Simulation summary

Within DFT-HSE06, rubidium gallium antimonide (Rb3Ga10Sb7) (space group #109) is found to have a computed energy band gap of 0.8 eV. Within DFT-r2SCAN, NdBN3H3(10-12) (space group #176) is found to have an E_surf of 0.8 J/m2. Within DFT-r2SCAN, AgInGeS4 (space group Pna21) is found to have a shear modulus μ of 14 GPa and a modulus of elasticity in tension of 37 GPa. Within DFT-r2SCAN, WZr15O9N16(1-10) (space group #1) is found to have an E_surf of 1.4 J/m2. Within DFT-PBEsol, Hf4AgB6Bi (space group #156) is found to have a magnetization M of 0.0 μB/atom. Within DFT-r2SCAN, the (013) surface of Ba2ZnS3 (space group Pnma) is found to have a VBM depth below vacuum of 4.6 eV. Within DFT-r2SCAN, lutetium scandium phosphide (LuSc2P3) (space group #164) is found to have a shear modulus μ of 70 GPa and a modulus of elasticity in tension of 170 GPa. Within DFT-HSE06, BAs (space group #160) is found to have a computed Eg^dir of 3.33 eV and a computed Eg (with SOC) of 1.76 eV. When BAs (cubic, F-43m) is measured, the band gap is 1.81 eV. When BAs (zinc blende, F-43m) is measured, the smallest direct gap is 4.12 eV (300 K, spectroscopic ellipsometry).